First-principles data

Crystal, Symmetry, System, Method, Remark, Result, measured
W2IrRu, No. 123, -, HSE, -, mean density of states in a window of roughly ±0.2 eV centred on EF 0.549 states/eV per atom; average Fermi velocity 7.297 10⁵ m/s; polycrystalline shear modulus in the Voigt-Reuss-Hill approximation 176.2 GPa; VRH Young's modulus 454.0 GPa; C11 684.1 GPa; C12 123.0 GPa, -
BaPt2Cu3, No. 191, -, PET-OMat-S (machine-learned potential), without LO-TO splitting, highest phonon wavenumber at q = 0 (without LO–TO splitting) 214 cm-1, -
TeO3 (tellurium(VI) oxide), No. 52, -, r²SCAN, -, lowest ω_opt(Γ) (< 0 if imaginary) 54.55 cm-1; mean phonon thermal conductivity κph at a temperature of 300 K 22.62 W m-1 K-1; orientation-averaged phonon thermal conductivity at room temperature for isotopically pure material 23.21 W m-1 K-1, -
Pt3Hg2, P-3m1, -, SevenNet-l3i5 (machine-learned potential), without LO-TO splitting, highest phonon wavenumber at q = 0 (without LO–TO splitting) 136 cm-1, -
MgLa2SnO6, No. 148, -, MACE-MPA-0 (machine-learned potential), without LO-TO splitting, highest phonon wavenumber at q = 0 (without LO–TO splitting) 630 cm-1, "MgLa2SnO6 (P21/c): highest zone-centre phonon 668.6 cm⁻¹ (powder, Raman)"
BaCdGa2Al, No. 119, -, PET-MAD-S 1.6 (machine-learned potential), -, ΔHf -0.43 eV atom⁻¹, -
ZrTiAg2Cu2In2, No. 115, -, HSE03+SOC, -, calculated band gap Eg 0.00 eV, -
Na2PbCl6 (sodium hexachloroplumbate(IV)), No. 164, -, r²SCAN, doubtful: two programs disagree under PBEsol, V/N 31.0 Å^3/atom, -
cubic CsCdCl3, Pm-3m, -, r²SCAN, -, Hill-averaged Poisson ratio 0.293; polycrystalline longitudinal sound velocity 3.847 km s⁻¹; S-wave velocity of the polycrystalline material 2.082 km s⁻¹; Debye temperature ΘD from the average sound velocity 224.9 K, -
ScAl2N3, No. 156, -, GGA-PBEsol, -, calculated minimum vertical band gap 2.996 eV, -
ScBiO4, No. 65, -, GGA-PBEsol, -, incompressibility 159 GPa, -
Nb8AsP7, Cmm2, at 6 GPa, r²SCAN+rVV10, -, mean density of states in a window of roughly ±0.4 eV centred on EF 0.208 states/eV per atom, -
MgVGe, P4/nmm, -, vdW-DF3-opt1, -, ΔHf -0.29 eV atom⁻¹, -
stannite-type Cu2CdSiTe4, -, uniaxial [100] strain of -1%, r²SCAN, -, elastic strain energy 0.360 meV atom⁻¹; axial stress under uniaxial loading (tensile positive) -0.413 GPa, -
zinc-blende aluminum monophosphide, No. 216, (110) in-plane biaxial strain of -0.5%, TASK, -, calculated minimum vertical band gap 4.731 eV, "unstrained AlP (F-43m): smallest direct gap 3.6 eV (298 K, at zone centre)"
ZrRuFeSn, F-43m, +2.4% uniaxial strain along [110], r²SCAN, -, elastic strain energy 7.660 meV atom⁻¹; axial stress under uniaxial loading (tensile positive) 6.377 GPa, -
MgSnN2 (magnesium tin nitride), No. 160, -, GGA-PBEsol, doubtful, lattice thermal conductivity parallel to c (300 K) 34.01 W m-1 K-1, -
InGa3N4, No. 38, -, r²SCAN, without LO-TO splitting, highest phonon wavenumber at q = 0 (without LO–TO splitting) 688 cm-1, -
OsRuFe2P8, No. 12, -, GGA-PBEsol, without LO-TO splitting, highest phonon wavenumber at q = 0 (without LO–TO splitting) 507 cm-1, -
MgHg2ZnSe4, No. 160, uniaxial [0001] strain of +0.8%, r²SCAN, without LO-TO splitting, highest phonon wavenumber at q = 0 (without LO–TO splitting) 296 cm-1, -
Cd2HgSeTe2, Cm, -, Stillinger-Weber (force field), -, lowest ω_opt(Γ) (< 0 if imaginary) 55.98 cm-1, -
MgSnO3, P21/m, -2.4% uniaxial strain along [010], HSE, -, calculated band gap Eg 4.29 eV, "MgSnO3 (phase not stated): optical gap 3.38 eV (film, direct allowed, spray-deposited from 1:1 Mg:Sn solution, annealed at 500 C, Tauc plot)"
Nb5Ru, No. 123, uniaxial [100] strain of +1.6%, HSE, -, calculated band gap Eg 0.00 eV, -
Rh3Ni, No. 187, -, r²SCAN+rVV10, not the ground state; doubtful, "mean density of states in a window of roughly ±0.2 eV centred on EF 1.740 states/eV per atom; average Fermi velocity 2.921 10⁵ m/s; Drude plasma energy ħω_p averaged over directions 6.700 eV; basal-plane Drude plasma energy ħω_p 6.601 eV; c-axis Drude plasma frequency 6.895 eV; bulk resistivity × MFP, directional mean 4.613 10⁻¹⁶ Ω m²", -
PbReF6, No. 148, -, HSE, doubtful, directionally averaged hole effective mass (harmonic mean) 4.086 m_e, -
Mo6SiAs, No. 200, -, GGA-PBEsol, -, incompressibility 262 GPa, -
Hf4AlN2Te, No. 187, -, AM05, -, mean density of states in a window of roughly ±0.2 eV centred on EF 0.403 states/eV per atom, -
Mg3N2 (trimagnesium dinitride), No. 194, (0001) in-plane biaxial strain of +2%, revPBE0, -, calculated band gap Eg 3.10 eV, unstrained Mg3N2 (Ia-3): band gap 2.8 eV
BaAg3In, No. 107, -, PET-MAD-S 1.6 (machine-learned potential), -, V/N 26.2 Å^3/atom, -
La2Ag4Zn3In, No. 38, -, GGA-PBEsol, -, ΔHf -0.25 eV atom⁻¹, -
In2GaP2As, No. 119, (001) in-plane biaxial strain of -1.5%, GGA-PBEsol, -, elastic strain energy 3.456 meV atom⁻¹; average in-plane stress (σxx + σyy)/2 (tensile > 0) -1.499 GPa, -
VSi2I6, No. 12, -, r²SCAN, -, calculated band gap Eg 1.45 eV, -